Calculated properties

1. Ti5Ru [P4/mmm]: r2SCAN meta-GGA (remark: without LO-TO splitting) highest-frequency Γ mode without LO–TO splitting 310 cm-1
2. WRh [Pmma]: PBEsol+SOC (remark: without LO-TO splitting) highest-frequency Γ mode without LO–TO splitting 224 cm-1
3. Cu2NiSiO4 [P2/m], +1.6% uniaxial strain along [001]: r2SCAN meta-GGA (remark: without LO-TO splitting) highest-frequency Γ mode without LO–TO splitting 777 cm-1
4. BaZrO3 [I4/mcm], +3% shear strain between [110] and [001]: r2SCAN meta-GGA (remark: without LO-TO splitting) highest-frequency Γ mode without LO–TO splitting 796 cm-1 [measured: unstrained BaZrO3 (cubic perovskite, Pm-3m): highest zone-centre phonon 516 cm⁻¹ (single crystal, infrared reflectivity with Kramers-Kronig analysis)]
5. Au2AgGa [I4/mmm]: HSE06 hybrid DFT (remark: without LO-TO splitting) highest-frequency Γ mode without LO–TO splitting 153 cm-1
6. Cr7Ir [I4/mmm]: GGA-PBEsol (remark: doubtful; without LO-TO splitting) highest-frequency Γ mode without LO–TO splitting 328 cm-1
7. Ca3PIBr2 [P4/mmm]: GGA-PBEsol (remark: without LO-TO splitting) highest-frequency Γ mode without LO–TO splitting 237 cm-1
8. Rb3CuI2 [Immm], +0.5% biaxial strain in the (001) plane: r2SCAN meta-GGA (remark: without LO-TO splitting) highest-frequency Γ mode without LO–TO splitting 80 cm-1
9. Pb3SnSTe3 [R3m], -1% uniaxial strain along [0001]: GGA-PBEsol (remark: without LO-TO splitting) highest-frequency Γ mode without LO–TO splitting 181 cm-1
10. Mg3Zn2Se5 [I-4m2], +3% uniaxial strain along [110], other dimensions held: r2SCAN meta-GGA (remark: without LO-TO splitting) highest-frequency Γ mode without LO–TO splitting 332 cm-1
11. BaLa2Se3 [P-3m1], +3.6% shear strain between [11-20] and [0001]: r2SCAN meta-GGA (remark: without LO-TO splitting) highest-frequency Γ mode without LO–TO splitting 187 cm-1
12. 211 MAX phase Ta2AlC: PET-OMAD-S (machine-learned potential) (remark: without LO-TO splitting) highest-frequency Γ mode without LO–TO splitting 693 cm-1